Simulation summary

DFT (r2SCAN) run on Ca2O6TcTi [P2_1/c, no. 14] finished: largest atomic magnetic moment = 1.59 μB, net magnetization = 0.00 T, ferromagnetic stabilization energy relative to the lowest competing magnetic order = -61 meV per magnetic atom
r2SCAN+U run on FeO4Si [I-4, no. 82] finished: ρ_calc = 2.84 g/cm3
r2SCAN+rVV10 run on HgSe4Ta2 [Imm2, no. 44] finished: ρ_calc = 7.76 g/cm3, formation energy with respect to competing phases = 66 meV per atom, cohesive energy of the solid = 4.77 eV/atom
r2SCAN+U run on Cu3Fe5O12 [Im-3] finished: B_0 = 198 GPa
hybrid DFT (HSE06) run on Rb2HfS3 [C2/m] finished: theoretical minimum direct band gap = 3.01 eV
r2SCAN+rVV10 run on SrSn2As2 [R-3m] finished: ρ_calc = 5.73 g/cm3, formation energy with respect to competing phases = -30 meV per atom, cohesive energy of the solid = 3.65 eV/atom, Fermi-level density of states = 0.02 per eV per atom
DFT (r2SCAN) run on CoLiSe [Pmma, no. 51] finished: magnetic moment per atom = 0.0 μB per atom
DFT (r2SCAN) run on Au3La [Cmcm, no. 63] finished: ρ_calc = 13.54 g/cm3, cohesive energy of the solid = 4.32 eV/atom, Fermi-level density of states = 0.39 per eV per atom
r2SCAN+rVV10 run on K2Pb2Se3 [I2_13, no. 199] finished: mean atomic volume = 30 Å^3/atom
DFT (r2SCAN) run on Co3LiRh4 [P-6m2, no. 187] finished: largest atomic magnetic moment = 2.22 μB, net magnetization = 1.03 T, magnitude of the spin polarisation P at the Fermi energy = 55 %, ferromagnetic stabilization energy relative to the lowest competing magnetic order = 77 meV per magnetic atom
HSEsol run on MgAl2Se4 [I-4] finished: mean atomic volume = 25 Å^3/atom
DFT (r2SCAN) run on UAuBi2 [P4/nmm] finished: E_f = -0.3 eV/atom
DFT (r2SCAN) run on rock-salt CaTe [Fm-3m] finished: mean atomic volume = 32 Å^3/atom; vs lab value: volume 31.93 Å³/atom (diffraction)
DFT (r2SCAN) run on CsI2K5O2 [Cmmm, no. 65] finished: mean atomic volume = 32 Å^3/atom
HSE06+D3 run on Ga2Sb4SiZn [I-42m, no. 121] finished: theoretical E_gap = 1.1 eV
DFT (r2SCAN) run on arsenic(V) chloride (AsCl5) [P-43m, no. 215] finished: mean atomic volume = 32 Å^3/atom
DD-RSH-CAM run on Al2BH12Li3 [C2, no. 5] finished: theoretical smallest vertical gap relative to the band gap E_g, both from DD-RSH-CAM = 0.58 eV
DFT (r2SCAN) run on CoF6Ru [R-3, no. 148] finished: largest atomic magnetic moment = 2.64 μB, net magnetization = 0.00 T
DFT (r2SCAN) run on Ba2Ga3Zn [P6/mmm, no. 191] finished: ρ_calc = 5.28 g/cm3, formation energy with respect to competing phases = 31 meV per atom, cohesive energy of the solid = 2.81 eV/atom, Fermi-level density of states = 0.81 per eV per atom
HSEsol run on BiBr2CuTe [P-3m1, no. 164] finished: mean atomic volume = 30 Å^3/atom
hybrid DFT (HSE06) run on Br7Ir3S [P3m1, no. 156] finished: theoretical E_gap = 2.3 eV
DFT (r2SCAN) run on AuGd2Ni [Amm2, no. 38] finished: magnetic moment per atom = 3.7 μB per atom
HSEsol run on KNaS [P-43m, no. 215] finished: magnetic moment per atom = 0.0 μB per atom
r2SCAN+U+rVV10 run on Mn2O7Se2 [Cm, no. 8] finished: E_f = -1.3 eV/atom